Calculated properties

compound; space group; case; theory; remark; calculated band gap [eV]; measured
NOP; Cc, #9; -; HSE12s; -; 7.0; -
CrVO4-type InPO4; Cmcm; -; QSGW; -; 6.7; band gap = 4.5 eV (orthorhombic)
HfO4Sr2; Pbam, #55; ε_biax = +3% in the (001) plane; HSE06 hybrid DFT; -; 5.0; -
BFe6GeSi; P-6, #174; -; HSE06 hybrid DFT; -; 0.0; -
La3InCu4O8; R-3m; -; revM11; -; 8.4; -
CGe4Si5; I-4m2, #119; pressure: 6 GPa; HSE12s; -; 0.0; -
Li2O3Sn; Cmmm, #65; -; DSH; -; 5.9; -
CaI6K2Mg; Pm, #6; lattice fixed to that of CaMgTl2I6; HSE06 hybrid DFT; -; 3.9; -
ordered Ca2Al0.5Ga1.5O5; Fmm2, #42; -; MN15; -; 6.2; -
Bi2Se2Te; Immm, #71; -; DFT-LDA; doubtful: the gap is so narrow that the bands may be crossed or inverted; 0.1; Bi2Se2Te (alloy, R-3m): band gap = 0.25 eV (ARPES at 10-80 K)
Mg4SiGeO8; F-43m; -; r²SCAN+D3(BJ)-ATM; -; 4.9; -
CaP2RhRu; I-4m2, #119; -; HSE03; -; 0.0; -
AlSiS; C2/m; -; optPBE-vdW; -; 1.1; -
CHf3N2Ti; I4mm, #107; -; optB88-vdW; -; 0.0; -
1T-HfS2; -; -; r²SCAN+D3(BJ); -; 1.4; band gap = 2.0 eV (indirect)
ordered In0.5Al0.25Ga0.25As0.5Sb0.5; Pm, #6; -; GW (G₀W₀@r²SCAN); -; 0.6; -
Pt2Ti; Cmcm, #63; -; HSE06 hybrid DFT; -; 0.0; -
As2Ba3O8; R-3m, #166; lattice fixed to that of Ba3V2O8; DD-r²SCANH+SOC; -; 8.0; -
GaKO2; I-42d, #122; -; HSEsol; -; 4.7; -
ordered TlAuSe1.5S0.5; Amm2, #38; under uniaxial strain of +1.2% in the [010] direction; HISS; doubtful; 0.6; -
rhombohedral BaTiO3; R3m; at 5 GPa; SCAN0; -; 4.6; BaTiO3 (perovskite, P4mm) at ambient pressure: band gap = 3.3 eV (approximate)
InLaNi2; R-3m, #166; -; optB88-vdW; -; 0.0; -
TiTe2; P63mc; -; HSE12; -; 0.0; TiTe2 (P-3m1): band gap = 0 eV (metallic, no gap)
CdMoO6Sr2; I4/m, #87; lattice fixed to that of Sr2ZnMoO6; HSE06 hybrid DFT; -; 3.8; -
Sc2ZnGeN4; I-4; +1.6% biaxial strain in the (110) plane; HISS; -; 4.5; -
Ag2F6GaLi; Fm-3m, #225; lattice fixed to that of K2LiGaF6; DD-r²SCANH; -; 6.8; -
Cu2Ga2ScY; P-3m1, #164; pressure: 3 GPa; rMS-RPBEl; -; 0.0; -
O6Ta3W; R3, #146; -; HSE12; -; 0.0; -
full-Heusler AuBa2Sb; -; (001) plane strained biaxially by +4.5%, remaining dimensions unchanged; HSE06 hybrid DFT; -; 0.9; -
MoS4Zr; Pm, #6; ε_biax = -1.5% in the (001) plane; DFT-LDA; -; 0.0; -
LaCo2B2; Fddd; -; HSE12s; -; 0.0; LaCo2B2 (I4/mmm): band gap = 0 eV (metallic, no gap)
Mg2NbN3; Cmcm; -; HSE06 hybrid DFT; -; 2.6; -